DFT results

According to MACE-MPA-0 (machine-learned potential), MnRu4Sn3 [I4/mmm] has an average volume per atom of 16 Å³/atom.

At the GW (G0W0 from PBE) level, zinc-blende BeO shows a theoretical energy band gap of 9.4 eV. When BeO (P63mc) is measured, the band gap is 10.6 eV.

According to LDA, FeNi3 [P63/mmc] has a ΔH_f of -0.1 eV atom⁻¹.

At the r2SCANh level, In5AlP6 [Pm] (on the lattice of In5AlAs6) shows a theoretical energy band gap of 1.2 eV.

According to r2SCAN, Co2Si3Ti3 [Cmcm] has a unit-cell edge length a of 3.667 Å, a lattice parameter b of 9.622 Å, a lattice parameter c of 12.18 Å, a ρ of 5.344 g cm⁻³, an avg. NN distance r_NN of 2.354 Å and a shortest Co–neighbor distance in the first coordination shell of 2.200 Å.

According to r2SCAN, CoRh3Sc2Sn2 [Fmmm] (-1.5% uniaxial strain along [100]) has a density of states N(E) averaged over approximately E_F ± 0.2 eV of 0.662 states/eV per atom, a strain energy of 1.240 meV/atom and an axial stress under uniaxial loading (tensile positive) of -1.337 GPa.

According to SOGGA, AsSc4SeTe2 [I4/mmm] has an average volume per atom of 22 Å³/atom.

At the PBEsol level, C3Ge2Si5 [P3m1] shows an average volume per atom of 14 Å³/atom.

At the evGW0@r2SCAN level, Cd2Se3Te2Zn3 [R3m] (at 2 GPa) shows a theoretical minimum direct band gap of 1.148 eV.

According to AM05, NaRb2S9Ta3 [P-3m1] has a density of states N(E) averaged over approximately E_F ± 0.4 eV of 0.324 states/eV per atom.

At the PBEsol+DMFT level, MoSn3Se8 [P3m1] shows a largest local d moment surviving at long times in the paramagnet of 0.921 Bohr magnetons, a largest instantaneous d-shell magnetic moment of 2.088 Bohr magnetons and a quasi-particle mass in units of the bare band mass of 1.807.

According to revTPSS, Co3Fe3Pt2 [P-4m2] has a density of states N(E) averaged over approximately E_F ± 0.2 eV of 0.865 states/eV per atom, a near-E_F spin polarization of -61.26 % and a largest on-site spin moment of 2.893 Bohr magnetons.

According to PBEsol, BiMoN3 [Ama2] (+2% uniaxial strain along [100], other dimensions held) has a directional harmonic mean hole mass ⟨1/m_h*⟩⁻¹ of 0.466 m_0, a strain energy of 4.815 meV/atom and an axial stress under uniaxial loading (tensile positive) of 5.218 GPa.

According to PBEsol, CdHgMgS3 [P3m1] has a bulk modulus B of 60 GPa.

At the rVV10 level, C6H10N2O4 [Ibam] (at 3 GPa) shows an average volume per atom of 7 Å³/atom. In the lab, C6H10N2O4 (Ibam) at ambient pressure shows a volume of 8.17 Å³/atom (293 K, diffraction).

At the PBEsol level, CdCoCrCu [P4/nmm] (on the lattice of CrCoCuIn) shows an avg. NN distance r_NN of 2.525 Å and an average distance from the Cd site to its 8 nearest neighbors of 2.601 Å.